Calculated properties

Au1 Ge1 Te4 [No. 12], (010) in-plane biaxial strain of +2.4% / PBEsol / lattice strain Δd/d_0 of the (010) planes: -2.472 %
Ba6 Se5 Te3 Zr1 [No. 42] / RS-DDH / calculated smallest valence-to-conduction band gap at the same k-point: 2.671 eV
C1 Si5 [No. 36] / HSEsol / calculated bandgap energy: 0.00 eV
Ga1 In1 Li2 Te4 [No. 82], under 8 GPa pressure / r2SCAN (remark: without LO-TO splitting) / top zone-centre optical mode: 483 cm^-1
Ir1 Li1 Sn1 Zr1 [No. 216] / TM / electron effective mass: 0.56 m_0
Bi2 S3 Te1 [No. 1] / PBEsol (remark: doubtful) / b-axis lattice constant: 7.180 angstrom
Ag1 Ca2 P2 Pd1 [No. 187], lattice fixed to that of Ca2PdCuP2 / HSEsol+SOC / mean density of states in a window of roughly ±0.2 eV centred on E_F: 0.138 states/eV per atom
K3Ta2BiO9 [P-3m1] / r²SCAN+D3(BJ)-ATM (remark: without LO-TO splitting) / top zone-centre optical mode: 893 cm^-1
O3 Sr1 Zn2 [No. 71] / PBEsol (remark: doubtful) / static dielectric constant: 25.9
Au2 Ba2 Sn1 [No. 12] / BEEF-vdW / V/N: 32.1 Å³/atom
arsenic(III) selenide [No. 12] / MS0 (remark: doubtful: it includes the strain energy of another functional's geometry) / formation enthalpy: -0.09 eV atom⁻¹ [measured: As2Se3 (P21/c): formation enthalpy = -85.9 kJ/mol (at 298 K, by fluorine combustion calorimetry)]
Al1 Cu2 Ti1 [No. 129] / PBEsol / incompressibility: 140 GPa
Pd1 Pt1 Ta2 [No. 65], (001) in-plane biaxial strain of +0.5% / HSE06 / V/N: 16.1 Å³/atom
Al3 Hf2 Mn1 Ti1 [No. 183] / r²SCAN+rVV10 (remark: doubtful) / net magnetic moment μ: 0.31 μB per atom
Ga1 Mn1 [No. 198], under 5 GPa pressure / MACE-MPA-0 (machine-learned potential) / lowest zone-centre optic mode frequency (negative when imaginary): 72.53 cm^-1
hexagonal perovskite barium nickel trioxide, (10-10) in-plane biaxial strain of -1.5% / r2SCAN / unit-cell edge length c: 4.707 angstrom / calculated density: 6.265 g/cm³ / average nearest-neighbor distance: 2.046 angstrom / minimum first-shell coordination distance d_min of Ba: 2.790 angstrom / largest Ba–ligand distance in the first coordination shell: 2.993 angstrom / lattice strain Δd/d_0 of the (10-10) planes: 0.933 % [measured: unstrained BaNiO3 (hexagonal, P63/mmc): a = 5.629, c = 4.811 Å]
Pt4Cu [I4/m] / r²SCAN+D3(BJ) / mean density of states in a window of roughly ±0.2 eV centred on E_F: 1.151 states/eV per atom
Ga1 Ir1 Zn1 [No. 189] / PET-OMat-S (machine-learned potential) (remark: without LO-TO splitting) / top zone-centre optical mode: 242 cm^-1
Mg1 Zr2 [No. 12] / HSE06 / V/N: 23.5 Å³/atom
Mo2 Ni1 Ru3 [No. 187] / PBEsol / mean density of states in a window of roughly ±0.2 eV centred on E_F: 1.147 states/eV per atom / degree of spin polarisation around E_F: -9.58 % / max. atomic spin moment m_s: 0.232 μ_B
Zr3PdAl3Si2 [P-62m] / r2SCAN / mean density of states in a window of roughly ±0.2 eV centred on E_F: 0.624 states/eV per atom
F6 Hg1 Rb1 Sc1 [No. 149] / HSE06 / calculated bandgap energy: 5.41 eV
Hf1 Si2 Ti2 Zr1 [No. 8] / PET-MAD-S 1.6 (machine-learned potential) / formation enthalpy: -0.74 eV atom⁻¹
Hg1 Mg5 O6 [No. 123] / WC / calculated bandgap energy: 0.00 eV